DFT results

Au5Cu4, (001) thin film, around 7 Å in thickness; SOGGA; work function Φ: 4.72 eV
tetragonal AgCu2AlS4 (I-42m), Cd_{Al}, 1 out of 4; r²SCAN; ΔE_sub: 2.41 eV
LaNiRhSn2 (P4/nmm), (100) surface, 6.6 Å film; r2SCAN+rVV10; density of states within about 0.2 eV of the Fermi energy: 0.894 states/eV per atom
orthorhombic Pb5S2SeTe2 (Imm2), (0 1 0)-oriented surface, film thickness 6.2 Å; DFT-LDA (remark: doubtful: it includes the strain energy of another functional's geometry); surface formation energy: 0.21 J m-2
rhombohedral NaLuSe2 (R-3m), (11-20)-oriented surface, film thickness 10.0 Å; sX-LDA; calculated lowest direct bandgap: 2.211 eV
L12 TiPt3, In_{Ti}, 1 out of 8; r2SCAN+rVV10 (remark: doubtful); ΔE_sub: 1.25 eV
cubic CaCu6O8 (Fm-3m), v_{O}[0], 30-atom supercell; HSE; density of states within about 0.4 eV of the Fermi energy: 0.309 states/eV per atom
orthorhombic In3GaP4 (Pmm2), In_{Ga}[0], 32-atom supercell; GGA-PBEsol; calculated largest gap near EF: 0.770 eV; calculated energy of the lowest unoccupied state relative to the highest occupied state: 0.770 eV [experimental value: In0.75Ga0.25P (P63mc): band gap = 1.6 eV (nanostructure, 10 K, photoluminescence assigned to band-to-band emission)]
Sc3GaAlN5 (Imm2), (010) surface, 4.4 Å film; r²SCAN; calculated bandgap energy: 1.58 eV
tetragonal EuBi2O4Br (P4/mmm), Y_{Eu}, 1 out of 4; HSE; density of states within about 0.4 eV of the Fermi energy: 0.000 states/eV per atom; net spin magnetization integrated over the cell: 18 Bohr magnetons; largest single-site spin moment (m_max): 5.990 Bohr magnetons
monoclinic Ca5MgTeS5 (Cm); r²SCAN; orientationally averaged effective hole mass (harmonic average): 0.545 m0; ΔH_mix relative to Ca5MgS6 (C2/m) and Ca5MgTe6 (C2/m): 39.64 meV atom⁻¹
tetragonal Hf3Te2 (I4/mmm), Al_{Hf} (10-fold site), doped with 16.7% aluminum; HSE06+D3(BJ); density of states within about 0.4 eV of the Fermi energy: 0.351 states/eV per atom
orthorhombic Co2Ru4Ge2Si (Amm2); r²SCAN; mean atomic volume: 13.2 Å3/atom
tetragonal In5NP4 (I-4), v_{In}[0] (next to 1 N), 30-atom supercell; r²SCAN; net spin magnetization integrated over the cell: 0.995 Bohr magnetons; largest single-site spin moment (m_max): 0.100 Bohr magnetons
B1 yttrium mononitride; DFT-LDA; calculated energy of the lowest unoccupied state relative to the highest occupied state: 0.093 eV
rhombohedral Ba6PdAu2Ag (R3), v_{Ba}[0] (site 2 of 2), 30-site supercell, all Δμ = 0 relative to the elemental phases; GGA-PBEsol; formation energy: 1.46 eV
tetragonal ScPdIn5 (P4/mmm); vdW-DF3-opt1; density of states within about 0.4 eV of the Fermi energy: 0.424 states/eV per atom
tetragonal Pt4InP (P4/mmm), v_{P}[0], 24-site supercell, all Δμ = 0 relative to the elemental phases; r²SCAN; formation energy: 2.85 eV
tetragonal Ta4FeCo (I422), (1 0 0)-oriented surface, film thickness 6.0 Å; HSE (remark: doubtful: the k-mesh, or the interpolation on it, may be too coarse); density of states within about 0.2 eV of the Fermi energy: 0.699 states/eV per atom
rhombohedral FeCoNi3 (R3m), (11-20)-oriented surface, film thickness 4.9 Å; DFT-LDA; magnetic moment: 1.30 Bohr magnetons per atom
B2 ruthenium aluminide (Pm-3m), Mo_{Al}, 1 out of 16; LAK (remark: doubtful: it includes the strain energy of another functional's geometry); ΔE_sub: 0.51 eV
TaMo3Se6Te2 (P-6m2), In substituting for Mo (site 1 of 2), 1 in 12; r2SCAN+D3(BJ); cell parameter a: 3.413 Å; c-axis lattice parameter: 26.52 Å; average distance from the dopant site to its 6 nearest neighbors: 2.675 Å; volume change per atom: 2.103 %
trigonal SrVZnF6 (P312); vdW-DF-cx; effective mass of electrons: 0.64 m0
monoclinic Na4Cd4P2BiSb (Pm); GGA-PBEsol; K0: 41 GPa